Task: estimate the HISS+SOC result for Ni₄Mo [I4/m, tetragonal].
Answer: calculated band gap 0.0 eV
In the lab, it shows a band gap of 0 eV (metallic, no gap).

Task: estimate the r²SCAN result for MgCaSr₂Cl₈ [Immm, orthorhombic].
Answer: calculated band gap 5.4 eV

Q: What does r²SCAN give for Fe2Pd8Ga [C2/m]?
A: The calculated band gap is 0.0 eV.

Task: estimate the r²SCAN result for WLi₂S₄ [I4̄2m, tetragonal].
Answer: calculated band gap 2.0 eV

Task: estimate the DFT-LDA result for CdNi₄Ca₄ [C2/m, monoclinic].
Answer: calculated band gap 0.0 eV

Task: estimate the GW (G0W0 from r²SCAN) result for Ge₂S₃H₂ [R3̄, rhombohedral] ((0001) biaxial strain, ε = +0.75%).
Answer: calculated band gap 4.6 eV

Task: estimate the r²SCANh result for InKP₂S₇ [C2, monoclinic] (at 1 GPa).
Answer: calculated band gap 3.2 eV

Q: What does PBEsol+DMFT give for CrRbSe₂O₈ [P3̄, trigonal] (in the RbCrS₂O₈ lattice)?
A: The calculated band gap is 2.5 eV.